Calculations on zinc-blende mercury telluride (biaxially strained by -1.5% in the (001) plane) with DFT-LDA yield a volume per atom of 33.3 Å3/atom. Measurements on unstrained HgTe (F-43m) find a volume of 34.01 Å³/atom (diffraction).
Calculations on Hf2In2N in R-3m (at 8 GPa) with HSE12 yield a volume per atom of 17.6 Å3/atom.
Calculations on TiAgZnGa in P4mm with PET-OMAD-S (machine-learned potential) yield a volume per atom of 15.3 Å3/atom.
With GGA-PBEsol, we obtain for Hf5Se in C2/m a volume per atom of 20.3 Å3/atom.
Calculations on Ti₄PtZn in No. 123 with LAK yield a volume per atom of 16.6 Å3/atom.
With HSE, we obtain for WNbMo₄ in No. 164 a volume per atom of 15.8 Å3/atom.
With HSE, we obtain for zinc-blende magnesium selenide (biaxially strained by +1.5% in the (111) plane) a volume per atom of 26.7 Å3/atom.
Calculations on BaSbAs in Amm2 (at 3 GPa) with r²SCAN yield a volume per atom of 30.6 Å3/atom.
Calculations on Hf₂TiS₆ in No. 164 (biaxially strained by +2% in the (0001) plane) with MACE-MPA-0+D3(BJ) (machine-learned potential) yield a volume per atom of 21.2 Å3/atom.
Calculations on Hf₃ZrCN₂ in No. 107 with r2SCAN+rVV10 yield a volume per atom of 13.6 Å3/atom.
Calculations on Au₂Al in No. 65 with HSE yield a volume per atom of 16.6 Å3/atom.
Calculations on HfSnS₂Te₂ in No. 156 with rVV10 yield a volume per atom of 28.1 Å3/atom.
With MACE-MPA-0 (machine-learned potential), we obtain for Cu₂Pb₃GeAs₆ in No. 1 a volume per atom of 26.8 Å3/atom.
Calculations on PtCu3 in Pm-3m (at 3 GPa) with DFT-LDA yield a volume per atom of 11.8 Å3/atom.
With GGA-PBEsol, we obtain for Na₃AgO₂ in No. 72 a volume per atom of 14.5 Å3/atom. When Na3AgO2 (Ibam) is measured, the volume is 14.68 Å³/atom (diffraction).
With SCAN, we obtain for ordered Sn₀.₂₅Si₀.₂₅Ge₀.₅ in No. 115 a volume per atom of 24.7 Å3/atom.